HSE predicts that cubic HgSc₂O₄ (mercury scandium oxide) in Fd-3m, No. 227 has a volume per atom of 13.3 Å3/atom.
LDA predicts that cubic Sr₃InN (strontium indium nitride) in Pm-3m, No. 221 has a volume per atom of 27.4 Å3/atom.
In experiments on Se2Br2 (P21/c), the volume is 32.36 Å³/atom (diffraction). r²SCAN+D4 predicts that monoclinic diselenium dibromide in P2₁/c, No. 14 has a volume per atom of 32.6 Å3/atom.
r²SCAN+rVV10 gives CaSbO2I in P21/m a volume per atom of 21.8 Å3/atom.
HSE predicts that fluoroperovskite TlCaF₃ has a volume per atom of 18.0 Å3/atom.
r²SCAN gives trigonal BaGaSnH (barium gallium tin hydride) in P3m1, No. 156 a volume per atom of 24.3 Å3/atom.
r²SCAN+D4 predicts that monoclinic CdSb₂S₃Br₂ in C2/m, No. 12 has a volume per atom of 26.7 Å3/atom.
Measurements on TlBiS2 (R-3m) find a volume of 26.59 Å³/atom (295 K, diffraction). optB86b-vdW gives hexagonal thallium bismuth sulfide in P-6m2, No. 187 a volume per atom of 27.1 Å3/atom.
r²SCAN gives rhombohedral CsCu₄P₂ (cesium copper phosphide) in R-3m, No. 166 a volume per atom of 18.0 Å3/atom.
GGA-PBEsol predicts that rhombohedral Tl₂Ga₂Te₃ (thallium gallium telluride) in R-3m, No. 166 has a volume per atom of 31.9 Å3/atom.
r²SCAN+rVV10 predicts that tetragonal CsHg₂I₅ (cesium mercury iodide) in I4/mcm, No. 140 has a volume per atom of 45.4 Å3/atom.
r²SCAN+rVV10 predicts that tetragonal intermetallic La₂AcIn in P4/mmm, No. 123 has a volume per atom of 33.8 Å3/atom.
r²SCAN gives tetragonal K₂Cd₂SnAs (potassium cadmium tin arsenide) in P4mm, No. 99 a volume per atom of 29.7 Å3/atom.
When LiCaAlF6 (P-31c) is measured, the volume is 11.63 Å³/atom (diffraction). r²SCAN predicts that trigonal LiCAF in P-31c, No. 163 has a volume per atom of 11.6 Å3/atom.
HSE gives orthorhombic CsNbWO₆ (cesium niobium tungsten oxide) in Imma, No. 74 a volume per atom of 15.5 Å3/atom.
r²SCAN predicts that Sr4NiPdCu2 in Pmma has a volume per atom of 31.1 Å3/atom.
r²SCAN+rVV10 gives tetragonal ThPd₂H (thorium palladium hydride) in I4/mmm, No. 139 a volume per atom of 15.8 Å3/atom.
In the lab, Ta2O5 (Pmmm) shows a volume of 12.73 Å³/atom (diffraction). HSE gives Ta2O5 in I-4 a volume per atom of 13.7 Å3/atom.
HSE06+D3 predicts that trigonal In₂AlAsSe₃ in P3m1, No. 156 has a volume per atom of 24.9 Å3/atom.
Experimentally, PbF2 (Fm-3m) has a volume of 17.46 Å³/atom (diffraction). HSE predicts that PbF2 in Fm-3m has a volume per atom of 17.6 Å3/atom.
In experiments on BaSe2 (C2/c), the volume is 33.10 Å³/atom (diffraction). r²SCAN+rVV10 gives BaSe2 in C2/c a volume per atom of 33.0 Å3/atom.
LDA predicts that hexagonal intermetallic SrHgPb in P6₃mc, No. 186 has a volume per atom of 28.1 Å3/atom.
r²SCAN predicts that Li2LaAl4 in R-3m has a volume per atom of 20.2 Å3/atom.
In experiments on BaSi2 (P-3m1), the volume is 25.20 Å³/atom (diffraction). r²SCAN gives BaSi2 in R-3m a volume per atom of 27.5 Å3/atom.